Simulation summary

sodium rubidium selenide NaRbSe (P4/nmm) by rMS-RPBEl (remark: doubtful) → hole mass (harmonic mean over directions) 1.876 m_e
Rb-Hg-Bi compound Rb2HgBi (Cmcm) by rev-vdW-DF2 → density of states within about 0.2 eV of the Fermi level 0.571 states/eV per atom
Zr-Ni-Cu compound ZrNi2Cu (P4/mmm), fixed TiNi2Cu cell by OFR2 → density of states within about 0.2 eV of the Fermi level 0.352 states/eV per atom, mean Fermi velocity 4.351 10⁵ m/s
Ga5N2As3 (I-4m2) by r2SCAN+D3(BJ)-ATM → formation energy -0.29 eV per atom
SnSe2 (Pa-3) by HSE06 hybrid DFT → volume 29.9 Å³ per atom [experiment: SnSe2 (P-3m1): volume = 25.64 Å³/atom (diffraction)]
potassium silver thallium iodide K2AgTlI4 (P2/m) by DFT (PBEsol) → hole mass (harmonic mean over directions) 1.130 m_e, shear modulus (Hill average) 6.47 GPa, Young's modulus (Hill average) 16.85 GPa, Poisson's ratio (Hill average) 0.302, longitudinal speed of sound in a polycrystal 2.166 km/s
Au-Sn-Pb compound Au3Sn2Pb (R32) by DFT (PBEsol) → density of states within about 0.4 eV of the Fermi level 0.357 states/eV per atom
cesium phosphide CsP3 (I4/mcm) by M06-SX → computed band gap 2.15 eV
W2V4C5Si (P3m1) by HSE06 hybrid DFT (remark: doubtful: it includes the strain energy of another functional's geometry) → formation energy -0.18 eV per atom
Ti-Ta-Al compound Ti3TaAl4 (C2) by MACE-MPA-0 (machine-learned potential) → lowest optical phonon at the zone centre (negative if imaginary) 99.66 cm⁻¹
GaAl3As2Sb2 (P3m1) by HSE06 hybrid DFT → computed band gap 0.42 eV
Sr-Au-In-Sn compound SrAu2InSn (Imm2) by r2SCAN meta-GGA → density of states within about 0.2 eV of the Fermi level 0.446 states/eV per atom
Cu2CdSiS2Te2 (Fmm2) by DFT (PBEsol) → lowest optical phonon at the zone centre (negative if imaginary) 40.56 cm⁻¹, mean lattice thermal conductivity at 300 K 2.533 W/(m K), mean lattice thermal conductivity at 300 K with a single isotope of each element 2.561 W/(m K)
B33 HfPt (Cmcm) by r2SCAN meta-GGA → density of states within about 0.2 eV of the Fermi level 0.413 states/eV per atom, mean Fermi velocity 4.757 10⁵ m/s
YCuTeS (Cm) by MS-PBEl → hole mass (harmonic mean over directions) 0.309 m_e, energy of mixing from YCuS2 and YCuTe2 in the P3m1 structure 40.57 meV/atom
indium aluminum phosphide In2AlP3 (P-3m1) by WC → density of states within about 0.2 eV of the Fermi level 0.488 states/eV per atom